Sn2PbSi5 (Cmm2, No. 35), +2% biaxial strain in the (001) plane | r2SCAN | unit cell dimension a 8.412 Å | lattice parameter b 8.532 Å | unit-cell parameter c 5.834 Å | mass density 4.641 g/cm^3 | average nearest-neighbor distance ⟨d_NN⟩ 2.511 Å | shortest Pb nearest-neighbour distance 2.644 Å
SiSn (Pmma), -2.4% biaxial strain in the (100) plane | PBEsol | unit cell dimension a 4.237 Å | lattice parameter b 4.143 Å | unit-cell parameter c 5.873 Å | mass density 4.729 g/cm^3 | average nearest-neighbor distance ⟨d_NN⟩ 2.486 Å | shortest Si nearest-neighbour distance 2.422 Å
Sn3Ge5 (P3m1, No. 156), -1% uniaxial strain along [1-100] | PBE | unit cell dimension a 4.278 Å | unit-cell parameter c 28.30 Å | mass density 5.290 g/cm^3 | average nearest-neighbor distance ⟨d_NN⟩ 2.587 Å | shortest Sn nearest-neighbour distance 2.646 Å | largest Sn–ligand distance in the first coordination shell 2.858 Å
AlB2N3 (Cmc21, No. 36) | PBE | unit cell dimension a 2.733 Å | lattice parameter b 14.73 Å | unit-cell parameter c 4.373 Å | mass density 3.419 g/cm^3 | average nearest-neighbor distance ⟨d_NN⟩ 1.616 Å | shortest B nearest-neighbour distance 1.560 Å
Hf3VS8 (P2/m, No. 10), +1% uniaxial strain along [010] | PBE+D3(BJ) | unit cell dimension a 6.098 Å | lattice parameter b 3.556 Å | unit-cell parameter c 11.34 Å | mass density 5.691 g/cm^3 | average nearest-neighbor distance ⟨d_NN⟩ 2.482 Å | shortest V nearest-neighbour distance 2.421 Å
chromium(II) iodide (P21, No. 4), +1.5% biaxial strain in the (010) plane | r2SCAN+D3(BJ) | unit cell dimension a 3.967 Å | lattice parameter b 13.45 Å | unit-cell parameter c 4.298 Å | mass density 4.978 g/cm^3 | average nearest-neighbor distance ⟨d_NN⟩ 2.752 Å | shortest I nearest-neighbour distance 2.752 Å [lab value: unstrained CrI2 (phase not stated): density 5.2 g/cm³]
BaMn4InO7 (Cmc21, No. 36) | PBE+U | unit cell dimension a 6.412 Å | lattice parameter b 11.26 Å | unit-cell parameter c 10.48 Å
GaBP2 (P-4m2, No. 115), Pmm2 order with 67% unlike pairs | PBE | unit cell dimension a 3.503 Å | unit-cell parameter c 10.37 Å | mass density 3.719 g/cm^3 | average nearest-neighbor distance ⟨d_NN⟩ 2.122 Å
SnSi2Ge3 (Imm2, No. 44), -1% uniaxial strain along [001] | r2SCAN | unit cell dimension a 4.057 Å | lattice parameter b 12.17 Å | unit-cell parameter c 5.679 Å | mass density 4.652 g/cm^3 | average nearest-neighbor distance ⟨d_NN⟩ 2.428 Å | shortest Sn nearest-neighbour distance 2.592 Å
ferroelectric lithium niobate (R3c, No. 161), +1% uniaxial strain along [11-20] | PBEsol | unit cell dimension a 5.137 Å | unit-cell parameter c 13.78 Å | mass density 4.647 g/cm^3 | average nearest-neighbor distance ⟨d_NN⟩ 1.918 Å | shortest Nb nearest-neighbour distance 1.880 Å | largest Nb–ligand distance in the first coordination shell 2.124 Å [lab value: unstrained LiNbO3 (R3c): a = 5.148, c = 13.863 Å (hexagonal axes), density 4700 kg/m³ (single crystal, trigonal 3m)]
NdFe4C4 (P42/n, No. 86) | PBE | unit cell dimension a 7.078 Å | unit-cell parameter c 3.580 Å
CsCNS (Pnma), +0.5% biaxial strain in the (001) plane | PBEsol | unit cell dimension a 7.971 Å | lattice parameter b 6.263 Å | unit-cell parameter c 8.225 Å | mass density 3.090 g/cm^3 | average nearest-neighbor distance ⟨d_NN⟩ 1.784 Å | shortest Cs nearest-neighbour distance 3.123 Å [lab value: CsCNS (Pnma): a = 7.978, b = 6.332, c = 8.332 Å (diffraction, on the paper's own axes); unstrained CsCNS (orthorhombic, Pnma): density 2.98 g/cm³]
PdNi7 (P2/m, No. 10), +1.5% biaxial strain in the (001) plane | PBEsol | unit cell dimension a 4.371 Å | lattice parameter b 2.555 Å | unit-cell parameter c 8.171 Å | mass density 9.582 g/cm^3 | average nearest-neighbor distance ⟨d_NN⟩ 2.450 Å | shortest Pd nearest-neighbour distance 2.531 Å
Ge2NCl (Pmn21, No. 31) | rev-vdW-DF2 | unit cell dimension a 3.361 Å | lattice parameter b 10.04 Å | unit-cell parameter c 4.216 Å | mass density 4.546 g/cm^3 | average nearest-neighbor distance ⟨d_NN⟩ 2.151 Å
SnGeSeTe (Pmn21, No. 31) | rev-vdW-DF2 | unit cell dimension a 4.202 Å | lattice parameter b 11.82 Å | unit-cell parameter c 4.473 Å | mass density 5.947 g/cm^3 | average nearest-neighbor distance ⟨d_NN⟩ 2.764 Å | shortest Sn nearest-neighbour distance 2.760 Å
Ba3MgV2O9 (P-3m1, No. 164) | PBE+U | unit cell dimension a 5.676 Å | unit-cell parameter c 6.968 Å